First-principles data

PBEsol0 gives zinc blende ZnSe (+0.5% biaxial strain in the (001) plane) a calculated direct band gap of 2.472 eV. Experiment gives ZnSe (F-43m) a band gap of 2.7 eV (p-type).

DFT (LDA) gives half-Heusler zirconium nickel tin (-2% biaxial strain in the (001) plane) a calculated band gap of 0.55 eV. In experiments on unstrained ZrNiSn (F-43m), the band gap is 0.46 eV (activation of high-temperature resistivity).

HSE06@PBE gives orthorhombic Mg1 O3 Pb1 (space group Pnma) (at 5 GPa) a calculated direct band gap of 1.811 eV.

DFT (LDA) predicts that tetragonal ordered AlP<sub>0.4</sub>As<sub>0.4</sub>Sb<sub>0.2</sub> (space group I-4m2) (remark: without LO-TO splitting) has a highest optical phonon frequency at Γ of 432 cm^-1.

PBE+D3(BJ) predicts that rhombohedral ordered GaTe<sub>0.25</sub>Se<sub>0.5</sub>S<sub>0.25</sub> (space group R3m) (+2.4% biaxial strain in the (0001) plane) (remark: doubtful: the gap is so narrow that the bands may be inverted) has an electron effective mass m* of 0.09 m₀.

DFT (PBEsol) predicts that a sheet of molybdenum disulfide (+0.5% biaxial strain in its plane) has a WF of 5.78 eV.

DFT (PBE) gives 2H-CuGaO2 (space group P63/mmc) a wavenumber of the lowest-lying optical phonon at the Brillouin zone centre (negative if imaginary) of 50.71 cm^-1, a direction-averaged optical dielectric constant of 5.797 and a zero-frequency electronic refractive index (directional average) of 2.408.

DFT (PBEsol) gives hexagonal zinc tin nitride (space group P-6m2) (-1% uniaxial strain along [1-100]) a strain energy of 0.548 meV/atom and a uniaxial stress (tension positive) of -1.300 GPa.

DFT (LDA) gives rhombohedral N8 Si3 Zr3 (space group R3) (-3% biaxial strain in the (0001) plane) a hole effective mass m<sub>h</sub>* harmonically averaged over directions of 1.543 m₀.

DFT (PBE) predicts that cubic spinel cadmium indate (+2.25% biaxial strain in the (110) plane, other dimensions held) (remark: doubtful) has a hole effective mass m<sub>h</sub>* harmonically averaged over directions of 1.774 m₀.

DFT (PBE) gives trigonal Si1 Sn2 (space group P3m1) a density of 4.793 g/cm³, a mean distance to the closest neighbouring atom of 2.649 Å, an a-axis length of 4.400 Å, a cell parameter along the c axis of 21.95 Å and an avg. NN distance at the Sn site (4 neighbors) of 2.773 Å.

DFT (PBEsol) predicts that hexagonal Ba1 P1 Pb1 (space group P-6m2) has an incompressibility of 40 GPa.

DFT (PBE) predicts that orthorhombic C1 Sn2 Te6 (space group C222) has a V/N of 44.9 Å^3/atom.

DFT (LDA) gives hexagonal Hf1 N2 W1 (space group P-6m2) (+2% biaxial strain in the (10-10) plane, other dimensions held) a mean distance to the closest neighbouring atom of 2.189 Å, a distance from hafnium to the closest atom in its first coordination shell of 2.335 Å and a d<sub>max</sub> from Hf to its first coordination shell of 2.357 Å.

DFT (r2SCAN) gives Li7Mn4RhO12 (space group C2) an electron effective mass m* of 2.36 m₀.

DFT (PBE) predicts that tetragonal ordered Mg<sub>0.5</sub>Zn<sub>1.5</sub>PbS<sub>3</sub> (space group P4/mmm) has a V/N of 21.8 Å^3/atom.

DFT (PBE) predicts that monoclinic Al1 Eu1 P2 Zn1 (space group P2<sub>1</sub>/m) (remark: doubtful) has a density of states within about 0.4 eV of the Fermi energy of 0.498 states/eV per atom and a spin polarization near the Fermi level of 46.85 %.

DFT (PBE) predicts that hexagonal Mg1 Te4 Y2 (space group P-6m2) (remark: without LO-TO splitting) has a highest optical phonon frequency at Γ of 238 cm^-1.

DFT (PBEsol) predicts that monoclinic Al2 Ni1 (space group C2/m) (-0.75% biaxial strain in the (001) plane) has a V/N of 13.1 Å^3/atom.

DFT (PBE) predicts that monoclinic Co1 Fe1 (space group C2/m) has a magnetization M of 2.17 μB/atom. Experimentally, Co1 Fe1 (CsCl type (B2), Pm-3m) has a saturation moment per atom of 2.35 μB (atomically ordered).

DFT (PBEsol) gives monoclinic Cd3 Pb1 S2 Se2 (space group Cm) (-2% biaxial strain in the (100) plane) an electron effective mass m* of 0.30 m₀.

DFT (LDA) predicts that IrCo (space group R-3m) (+1.2% uniaxial strain along [11-20]) has a magnetization M of 0.00 μB/atom.

DFT (PBE) gives tetragonal O9 Pb1 Sr2 Ti3 (space group P4/mmm) (+1% biaxial strain in the (001) plane, other dimensions held) (remark: doubtful) a hole effective mass m<sub>h</sub>* harmonically averaged over directions of 1.543 m₀.

DFT (PBEsol) predicts that rhombohedral sodium tetrachloroindate (space group R-3m) (at 4.5 GPa) has an a-axis length of 4.777 Å, a cell parameter along the c axis of 19.36 Å, a density of 3.640 g/cm³, a mean distance to the closest neighbouring atom of 2.563 Å, a distance from indium to the closest atom in its first coordination shell of 2.379 Å and a d<sub>max</sub> from In to its first coordination shell of 2.379 Å.

PET-OMat-S (machine-learned potential) predicts that rhombohedral ordered CdS<sub>0.6</sub>Te<sub>0.4</sub> (space group R3m) has a V/N of 30.0 Å^3/atom.

DFT (PBEsol) gives triclinic K1 Li4 Nb1 O5 (space group P-1) (-1.5% biaxial strain in the (001) plane) an a-axis length of 5.675 Å, a cell length b of 5.801 Å, a cell parameter along the c axis of 8.258 Å, a density of 3.418 g/cm³, a mean distance to the closest neighbouring atom of 1.970 Å and a distance from lithium to the closest atom in its first coordination shell of 1.860 Å. Experiment gives K1 Li4 Nb1 O5 (P-1) a = 8.169, b = 5.922, c = 5.897 Å (single crystal, X-ray diffraction, on the paper's own axes).

Stillinger-Weber (force field) predicts that monoclinic ordered HgSe<sub>0.4</sub>Te<sub>0.6</sub> (space group C2) (-1.5% biaxial strain in the (001) plane) has a strain energy of 2.759 meV/atom and a mean biaxial stress (tension positive) of -0.937 GPa.

DFT (PBEsol) predicts that B2 TiZn (space group Pm-3m) has a V/N of 14.8 Å^3/atom.

DFT (PBE) gives LiScNi2O4 (space group P4/mmm) a density of 4.806 g/cm³, a mean distance to the closest neighbouring atom of 1.994 Å, an a-axis length of 3.671 Å, a cell parameter along the c axis of 5.981 Å and an avg. NN distance at the Ni site (4 neighbors) of 1.868 Å.

rev-vdW-DF2 predicts that trigonal B3 Ga1 N2 P2 (space group P3m1) has a density of 2.831 g/cm³, a mean distance to the closest neighbouring atom of 1.779 Å, an a-axis length of 3.081 Å, a cell parameter along the c axis of 13.70 Å and an avg. NN distance at the Ga site (3 neighbors) of 1.779 Å.

PET-OMAD-S+D3(BJ) (machine-learned potential) predicts that rhombohedral Pb1 Te5 Zn4 (space group R3m) (remark: without LO-TO splitting) has a highest optical phonon frequency at Γ of 199 cm^-1.

DFT (LDA) predicts that trigonal C2 Si1 Ti1 (space group P3m1) has a wavenumber of the lowest-lying optical phonon at the Brillouin zone centre (negative if imaginary) of 205.8 cm^-1.